First-principles data

Q: What does DFT-PBEsol give for YScV$_{2}$O$_{8}$ [I-4, No. 82] (-0.75% biaxial strain in the (001) plane)?
A: The volume is 10.9 Å³ per atom.

Task: estimate the DFT-PBEsol result for CaZnGe [P63/mmc] (remark: without LO-TO splitting).
Answer: highest zone-center phonon frequency 239 cm⁻¹

Q: What does DFT-HSE06 give for CaSn$_{2}$Te$_{3}$ [P-3m1, No. 164]?
A: The calculated band gap is 0.95 eV.

Task: estimate the MACE-MPA-0 (machine-learned potential) result for MgScNi4 [F-43m] (remark: without LO-TO splitting).
Answer: highest zone-center phonon frequency 280 cm⁻¹

Task: estimate the DFT-PBEsol result for AlN [P4$_{2}$/mnm, No. 136] (at 3 GPa).
Answer: calculated band gap 3.83 eV
As measured, AlN (phase not stated) at ambient pressure has a band gap of 6.2 eV (extrapolated to 0 K, Varshni fit).

Q: What does GLLB-SC give for 3R-ScCuO$_{2}$?
A: The calculated band gap is 4.40 eV.
Experimentally, it has an optical gap of 3.88 eV (3-layer polytype, powder, UV-vis absorption spectra).

Task: estimate the r2SCAN+SOC result for BaSnF6 (barium hexafluorostannate) [R-3m] (-2% uniaxial strain along [11-20]).
Answer: energy relative to the unstrained cell 1.446 meV/atom and uniaxial stress, positive in tension -1.519 GPa

Task: estimate the MACE-MPA-0 (machine-learned potential) result for NbVB2 [Amm2].
Answer: bulk modulus 300 GPa

Task: estimate the r2SCAN+D3(BJ) result for CaMgBiBr [R-3m, No. 166].
Answer: volume 30.2 Å³ per atom

Task: estimate the WC result for Mg3ZnSe4 [I-42m].
Answer: calculated band gap 2.12 eV

Q: What does HISS give for InGaAl3Sb5 [R3m]?
A: The calculated band gap is 1.04 eV.

Q: What does DFT-r2SCAN give for In6P5Sb [C222]?
A: The volume is 27.2 Å³ per atom.

Q: What does DFT-r2SCAN give for LuC$_{8}$ [P6/mmm, No. 191] (on the lattice of LaC8)?
A: The mean distance to the nearest neighbour is 1.580 Å and the mean distance from the Lu site to its 12 nearest neighbours is 2.769 Å.

Task: estimate the DFT-PBEsol result for FePtNi$_{2}$ [F222, No. 22].
Answer: volume 11.9 Å³ per atom

Task: estimate the DFT-r2SCAN result for Mg$_{3}$Ti$_{4}$Al [P4/mmm, No. 123].
Answer: volume 18.0 Å³ per atom

Task: estimate the DFT (LDA) result for Au$_{3}$TaS$_{4}$ [P-43m, No. 215] (remark: without LO-TO splitting).
Answer: highest zone-center phonon frequency 377 cm⁻¹

Task: estimate the PET-OMat-S (machine-learned potential) result for Ca6AgAuIn4 [I4/mmm] (remark: doubtful: it relaxed to a cell whose proportions differ from the given one's by over 8%).
Answer: bulk modulus 39 GPa

Q: What does DFT-r2SCAN give for CaYZn$_{2}$Ge$_{2}$ [P-3m1, No. 164]?
A: The bulk modulus is 69 GPa.

Q: What does PET-OMat-S (machine-learned potential) give for W$_{3}$Rh [Immm, No. 71]?
A: The shear modulus (Hill average) is 93.00 GPa, the Young's modulus (Hill average) is 250.3 GPa, the Poisson's ratio (Hill average) is 0.346, the longitudinal speed of sound in a polycrystal is 4.785 km/s, the transverse speed of sound in a polycrystal is 2.323 km/s and the elastic Debye temperature is 309.9 K.

Task: estimate the DFT-PBEsol result for YSi2 [P6/mmm] (-0.8% uniaxial strain along [0001]).
Answer: density of states within about 0.2 eV of the Fermi level 0.579 states/eV per atom, mean Fermi velocity 6.929 10⁵ m/s, energy relative to the unstrained cell 0.406 meV/atom and uniaxial stress, positive in tension -1.014 GPa

Task: estimate the DFT-HSE06 result for Zr$_{3}$PdZn$_{2}$ [P4mm, No. 99].
Answer: density of states within about 0.2 eV of the Fermi level 0.557 states/eV per atom

Task: estimate the rMS-RPBEl result for eta-Ti$_{3}$N$_{2}$ [R-3m, No. 166] (at 4.5 GPa).
Answer: density of states within about 0.2 eV of the Fermi level 0.388 states/eV per atom

Q: What does DFT (LDA) give for CuAgGa$_{2}$S$_{2}$Se$_{2}$ [P1, No. 1]?
A: The hole mass (harmonic mean over directions) is 0.191 m_e.

Q: What does DFT-r2SCAN give for ordered In$_{0.25}$Ga$_{0.75}$N [R3m, No. 160]?
A: The formation energy is -0.44 eV per atom.

Task: estimate the M11-L result for KAsS$_{2}$ [P-3m1, No. 164].
Answer: onset of strong absorption (10 per μm) 2.064 eV, reflectance at 589 nm 38.65 %, refractive index at 589 nm 4.222, extinction coefficient at 589 nm 0.509, refractive index at 193 nm 0.552 and extinction coefficient at 193 nm 1.295

Q: What does rVV10 give for ZnHg2Te3 [I212121]?
A: The density of states within about 0.4 eV of the Fermi level is 0.083 states/eV per atom.

Q: What does DFT-PBEsol give for RbHgGaF$_{6}$ [P312, No. 149]?
A: The volume is 18.2 Å³ per atom.

Task: estimate the DFT-PBEsol result for RbHS [P2$_{1}$/m, No. 11] (on the lattice of CsHS).
Answer: static dielectric constant 10.3

Q: What does PET-OMAD-S (machine-learned potential) give for Li$_{2}$InBiTe$_{4}$ [P2/m, No. 10]?
A: The bulk modulus is 32 GPa.

Task: estimate the DFT-r2SCAN result for TiVGe [Pmm2, No. 25].
Answer: density 6.334 g/cm³, mean distance to the nearest neighbour 2.552 Å, lattice constant a 3.532 Å, lattice constant b 3.603 Å, lattice constant c 7.064 Å and mean distance from the V site to its first shell of neighbours 2.582 Å

Task: estimate the PET-MAD-S 1.6 (machine-learned potential) result for φ-AgIn$_{2}$ (at 2 GPa).
Answer: lowest optical phonon at the zone centre (negative if imaginary) 39.48 cm⁻¹

Task: estimate the PET-OMat-S (machine-learned potential) result for Ag2AlGaS4 [I-4].
Answer: formation energy -0.64 eV per atom